crystal	space group	system	functional	remark	result	observed
HfZrS2Se2	Cm	sheet, 1 layer	HSE06+D3	-	calculated direct gap E$_{g}$,dir 1.575 eV	-
SrCdAsI	R-3m	-	rVV10	-	calculated direct gap E$_{g}$,dir 0.518 eV	-
CdHg$_{2}$Zn$_{2}$Se$_{5}$	No. 119	-	HSE06	-	calculated direct gap E$_{g}$,dir 0.919 eV	-
BaBePH	P3m1	(11-20) surface, 6.0 Å film	rVV10+SOC	-	calculated direct gap E$_{g}$,dir 1.341 eV	-
(110)-oriented wolframite-type magnesium molybdate surface	No. 13	10.9 Å film	HSE06	-	calculated direct gap E$_{g}$,dir 4.291 eV	bulk MgMoO4 (C2/m): band gap = 4.97 eV (single crystal, optical absorption edge)
magnesium sulfide	No. 136	-	LDA (VWN)	-	calculated direct gap E$_{g}$,dir 3.143 eV	-
(110)-oriented PtNiSb$_{4}$ surface	No. 10	6.3 Å film	HSE06	-	calculated direct gap E$_{g}$,dir 0.636 eV	-
Sb$_{2}$S$_{2}$Te	No. 160	-	r2SCAN+D3(BJ)	-	calculated direct gap E$_{g}$,dir 0.869 eV	-
ordered MgSe$_{0.5}$Te$_{0.5}$	No. 156	-	HISS	-	calculated direct gap E$_{g}$,dir 3.025 eV	-
(110)-oriented Ag$_{2}$BiSbSe$_{4}$ surface	No. 74	11.4 Å film	HSE12s	-	calculated direct gap E$_{g}$,dir 1.592 eV	-
CaAg2TeSe4	Imma	(110) surface, 11.3 Å film	r2SCAN+rVV10	doubtful: the gap is so narrow that the bands may be crossed or inverted	calculated direct gap E$_{g}$,dir 0.119 eV	-
(110)-oriented Al$_{2}$SiS surface	No. 122	15.7 Å film	HISS	-	calculated direct gap E$_{g}$,dir 1.444 eV	-
CaLaPTe	No. 160	-	r2SCAN	-	calculated direct gap E$_{g}$,dir 1.728 eV	-
CdGaSbSe	No. 160	-	r2SCAN+SOC	-	calculated direct gap E$_{g}$,dir 0.355 eV	-
(11$\bar{2}$0)-oriented InAl$_{3}$PAs$_{3}$ surface	No. 160	10.1 Å film	mTASK	-	calculated direct gap E$_{g}$,dir 2.198 eV	-
BaIn2Te4	I422	(100) surface, 4.2 Å film	PBEsol	-	calculated direct gap E$_{g}$,dir 1.736 eV	-
(010)-oriented Cu$_{2}$CdSiSe$_{3}$Te surface	No. 8	12.3 Å film	HSE06	-	calculated direct gap E$_{g}$,dir 2.036 eV	-
(010)-oriented Ga$_{2}$AlB$_{2}$As$_{5}$ surface	No. 8	7.4 Å film	HISS	-	calculated direct gap E$_{g}$,dir 1.760 eV	-
(11$\bar{2}$0)-oriented ordered BaSe$_{0.5}$Te$_{0.5}$ surface	No. 166	19.0 Å film	PBEsol+D3	-	calculated direct gap E$_{g}$,dir 1.857 eV	-
GaAl$_{2}$As$_{3}$	No. 156	-	PBEsol+D3(BJ)	-	calculated direct gap E$_{g}$,dir 1.068 eV	-
LaPSe	Pnma	(110) surface, 10.3 Å film	r2SCAN+rVV10	-	calculated direct gap E$_{g}$,dir 0.708 eV	-
Ge3SSeTe	Cm	(010) surface, 7.9 Å film	PBEsol	-	calculated direct gap E$_{g}$,dir 0.845 eV	-
SrCu2Se2	P-3m1	(11-20) surface, 10.3 Å film	HISS	-	calculated direct gap E$_{g}$,dir 2.221 eV	-
InSbS$_{3}$	No. 12	freestanding sheet, 2 layers	HSE06+D3	-	calculated direct gap E$_{g}$,dir 2.079 eV; orientationally averaged effective hole mass (harmonic average) 0.720 m_e	-